At the r2SCAN meta-GGA level, ScLiS₂ (P3m1) shows an energy of formation of -2.0 eV per atom.
According to DFT (PBEsol), MgPb₃Se₄ (Pm3̄m) has an energy of formation of -0.6 eV per atom.
At the revTPSS level, tin dioxide (Cc) (remark: doubtful: it includes the strain energy of another functional's geometry) shows an energy of formation of -1.3 eV per atom. Measurements on SnO2 (rutile, P42/mnm) find a formation enthalpy of -138.8 kcal/mol.
At the SevenNet-0 (machine-learned potential) level, LuAuGe (P6₃mc) shows an energy of formation of -0.8 eV per atom.
At the r2SCAN meta-GGA level, MgHg₂Te₃ (P3m1) (remark: doubtful: it includes the strain energy of another functional's geometry) shows an energy of formation of -0.5 eV per atom.
At the DFT (PBEsol) level, BaPd (Cmcm) shows an energy of formation of -0.5 eV per atom.
At the DFT (PBEsol) level, Ba₂SrAl₃Ge₃H₃ (R3) shows an energy of formation of -0.6 eV per atom.
At the TPSS level, Al3P2As (Imm2) shows an energy of formation of -0.6 eV per atom.
At the DFT-LDA level, Ba2PI (R-3m) shows an energy of formation of -1.6 eV per atom.
According to r2SCAN meta-GGA, HfTi₃C₄ (Pm3̄m) (remark: doubtful: it includes the strain energy of another functional's geometry) has an energy of formation of -1.0 eV per atom.
At the r2SCAN+rVV10 level, LiCd2P2 (I4/mmm) shows an energy of formation of 0.0 eV per atom.
At the SCAN level, MoVC₂ (R3̄m) (remark: doubtful: it includes the strain energy of another functional's geometry) shows an energy of formation of -0.2 eV per atom.
At the PBEsol+D3(BJ) level, GaAl2P2As (I-4m2) (remark: doubtful: it includes the strain energy of another functional's geometry) shows an energy of formation of -0.4 eV per atom.
At the DFT (PBEsol) level, Al₄As₃Sb (P3m1) shows an energy of formation of -0.3 eV per atom.
According to DFT (PBE), LiCa3 (Pm-3m) has an energy of formation of 0.1 eV per atom.
At the rSCAN level, rock-salt lead selenide (Fm3̄m) shows an energy of formation of -0.7 eV per atom. As measured, it has a formation enthalpy of -99.26 kJ/mol (powder, oxide-melt solution calorimetry).